Computed values

| Compound | Space group | System | Method | Remark | Mean atomic volume [Å³ per atom] | experiment |
|---|---|---|---|---|---|---|
| Ca2ScC3 | Immm, No. 71 | - | HSE06 | - | 17.0 | - |
| Ru6AlSi | P4/mmm, No. 123 | - | optB88-vdW | - | 13.8 | - |
| LaHfGa2 | Cmmm, No. 65 | - | HISS | - | 22.2 | - |
| CdI2-type SiS2 | P-3m1 | -1.5% biaxial strain in the (0001) plane | LDA | - | 17.1 | unstrained SiS2 (I-42d): volume = 21.34 Å³/atom (diffraction) |
| rock-salt gallium nitride | - | +4.5% isotropic strain within the (110) plane | LDA | - | 10.0 | unstrained GaN (P63mc): volume = 11.52 Å³/atom (diffraction) |
| Nb2Al | I4/mmm, No. 139 | - | PBEsol+SOC | - | 17.0 | - |
| GaAlO3 | R3c, No. 161 | - | LDA | - | 8.8 | - |
| Ga3NPAs | Imm2, No. 44 | - | PBEsol | - | 17.6 | - |
| Ca2CdSi | Fm-3m | - | PBEsol | - | 24.0 | - |
| TaNbAs4 | P1, No. 1 | - | GAM | - | 17.9 | - |
| MnIrCoGe | F-43m | - | HSE06 | - | 13.3 | - |
| Cs2RbAgF4 | Immm | - | PET-MAD-S 1.6 (machine-learned potential) | - | 23.0 | - |
| ZrRh2Li | P4/mmm, No. 123 | - | r2SCAN | - | 15.0 | - |
| Nb4ZnAlN2 | P-6m2, No. 187 | - | r²SCAN+D3(BJ)-ATM+SOC | - | 13.9 | - |
| Mg5S4Te | I-4m2 | +2.25% biaxial strain in the (001) plane | mBEEF | - | 24.7 | - |
| Sn2Zn3O5 | R3m, No. 160 | - | SevenNet-0 (machine-learned potential) | - | 15.0 | - |
| lithium zinc nitride (LiZnN) | F-43m, No. 216 | uniaxially strained by +0.5% along [111] | PET-OMat-S+D3(BJ) (machine-learned potential) | - | 9.5 | unstrained LiZnN (F-43m): volume = 9.67 Å³/atom (diffraction) |
| CoSnF6 | R-3, No. 148 | - | PET-OMat-S (machine-learned potential) | - | 14.5 | volume = 13.65 Å³/atom (diffraction) |
| magnesium hexafluorogermanate (MgGeF6) | Fm-3m, No. 225 | - | PBEsol | - | 13.6 | - |
| Sr2Mn3As2O2 | I-4m2, No. 119 | - | r2SCAN | - | 17.7 | - |
| In3ScO6 | R-3, No. 148 | - | r2SCAN | - | 12.8 | - |
| SnGe3S2Se2 | R3m, No. 160 | -1.5% isotropic strain within the (0001) plane | r2SCAN | doubtful: it relaxed to a cell whose proportions differ from the given one's by over 8% | 24.2 | - |
| Ti2MoAlC2 | P3m1, No. 156 | - | MACE-MPA-0 (machine-learned potential) | - | 12.5 | - |
| NbMo2 | Cmcm | at 2 GPa | PBEsol | - | 15.9 | - |